Q: What does DFT (r2SCAN) give for KSbP₂O₈ (No. 148)?
A: The net magnetic moment μ is 0.00 Bohr magnetons per atom.

Task: estimate the DFT (r2SCAN) result for the hydrogen interstitial (Hᵢ) in Cu₂₃Y₆ (No. 225) (remark: in a cell of 29 atoms).
Answer: binding energy of a single interstitial H atom 0.86 eV and volume occupied by a single inserted H atom -2.2 Å³

Experiment gives PtN2 (Pa-3) a bulk modulus of 354 GPa (X-ray equation of state).
Task: estimate the DFT (r2SCAN) result for PtN₂ (platinum dinitride) (No. 205).
Answer: bulk elastic modulus 321 GPa

Task: estimate the DFT (r2SCAN) result for a ZrAgYF₈(100) slab (No. 15).
Answer: surface energy γ 0.52 J m⁻²

Task: estimate the G₀W₀@r2SCAN (with r2SCAN's spin-orbit coupling added) result for BeMg₂AsCl₃ (No. 164).
Answer: calculated G0W0+SOC direct band gap 3.13 eV and calculated Eg,dir − Eg (G0W0+SOC) 0.63 eV

Task: estimate the r2SCAN+rVV10 result for the (011) surface of GdBi17Te17Se18S (P1).
Answer: surface energy γ 0.42 J m⁻²

Q: What does DFT (r2SCAN) give for Sc₂BiRa₅O₇ (No. 123)?
A: The bulk elastic modulus is 69 GPa.

Task: estimate the DFT (r2SCAN) result for Ga₇As₃O₁₈ (No. 2).
Answer: modulus of rigidity 80 GPa and Young's modulus 205 GPa

Task: estimate the DFT (r2SCAN) result for a Be₃Zn₂HgTe₆(110) slab (No. 26).
Answer: surface energy γ 0.25 J m⁻²

Q: What does DFT (r2SCAN) give for Ga₂Be₃Si₆O₁₈ (No. 192)?
A: The calculated band gap is 5.57 eV.

Q: What does r2SCAN+rVV10 give for Zn₃HgTeSe₃ (No. 160)?
A: The hydrogenic donor binding energy is 8.0 meV, the donor Bohr radius is 72.7 Å and the static dielectric constant for point-charge screening is 12.4.

Task: estimate the hybrid DFT (HSE06) result for ZnMg₃O₄ (No. 123).
Answer: E_form -2.45 eV/atom

Task: estimate the DFT (r2SCAN) result for a neutral zinc-site vacancy (V_Zn) in ZnSi₇P₂ (No. 119) (in the zinc-rich limit).
Answer: formation energy E_f 2.72 eV

Q: What does DFT (r2SCAN) give for delafossite CuLaO₂ (No. 166)?
A: The ρ_calc is 5.38 g/cm3, the energy relative to the most stable decomposition products is 19 meV/atom and the cohesive energy of the solid is 5.87 eV/atom.

Task: estimate the DFT (r2SCAN) result for Li₁₆Zn₈Ge₈O₃₃ (No. 1).
Answer: bulk elastic modulus 88 GPa

Q: What does DFT (r2SCAN) give for MoSc₂₂LuSe₂₄S₂₄ (No. 1)?
A: The mean atomic volume is 21.5 A^3/atom.

Task: estimate the DFT (r2SCAN) result for YKH₄ (No. 166).
Answer: net magnetic moment μ 0.00 Bohr magnetons per atom

Q: What does DFT (r2SCAN) give for the (011) surface of Sr24MnNbW6N32 (Cm) (no spin)?
A: The surface energy γ is 0.72 J m⁻².

Task: estimate the DFT (r2SCAN) result for NiFe₂K (No. 63).
Answer: maximum local magnetic moment 2.94 μ_B, net magnetization 0.00 T, Fermi-level spin polarization magnitude 0.00 % and FM stabilisation energy against the most favourable competing order -6.4 meV per magnetic atom

Q: What does DFT (r2SCAN) give for a Be₂OsNb(111) slab (No. 225)?
A: The surface energy γ is 2.05 J m⁻².

Q: What does DFT (r2SCAN) give for Nb₄TaCu₁₅S₂₀ (No. 81)?
A: The mean atomic volume is 20.6 A^3/atom.

Q: What does DFT (r2SCAN) give for Mo₃TiN₃ (No. 221)?
A: The ρ_calc is 8.32 g/cm3, the energy relative to the most stable decomposition products is 67 meV/atom, the cohesive energy of the solid is 5.93 eV/atom and the DOS at EF is 0.63 per eV per atom.

Q: What does DFT (r2SCAN) give for Ta₄KC₂N₄ (No. 11)?
A: The mean atomic volume is 14.5 A^3/atom.

Experiment gives Tl3AsSe3 (R3m) a band gap of 1.3 eV.
Task: estimate the hybrid DFT (HSE06) result for Tl₃AsSe₃ (thallium arsenic selenide) (No. 160).
Answer: calculated band gap 1.02 eV

Task: estimate the HSEsol result for Al₃ZnCu₂PS₅ (No. 81).
Answer: calculated band gap 2.69 eV

Task: estimate the DFT (r2SCAN) result for the (103) surface of Ca7Sc2O10 (P-1).
Answer: surface energy γ 0.75 J m⁻²

Q: What does DFT (r2SCAN) give for Hf₂₀SrS₁₂ (No. 10)?
A: The net magnetic moment μ is 0.00 Bohr magnetons per atom.

Q: What does r2SCAN+U give for the (01-1) surface of Ba2Sr3V3O13 (P-1)?
A: The H adsorption energy at an anion site is 0.37 eV.

Q: What does DFT (r2SCAN) give for Ag2UW2O10 (Pnma)?
A: The net magnetic moment μ is 0.00 Bohr magnetons per atom.

Task: estimate the DFT (r2SCAN) result for B20 nickel monosilicide (elements: metals).
Answer: minimum site-exchange energy of two unlike atoms 1.55 eV

Q: What does r2SCAN+rVV10 give for Pd₂S₃ (No. 59)?
A: The net magnetic moment μ is 0.00 Bohr magnetons per atom.

Task: estimate the DFT (r2SCAN) result for Ni₂Co₃Re (No. 189).
Answer: ρ_calc 11.79 g/cm3, energy relative to the most stable decomposition products 94 meV/atom, cohesive energy of the solid 5.12 eV/atom and DOS at EF 0.51 per eV per atom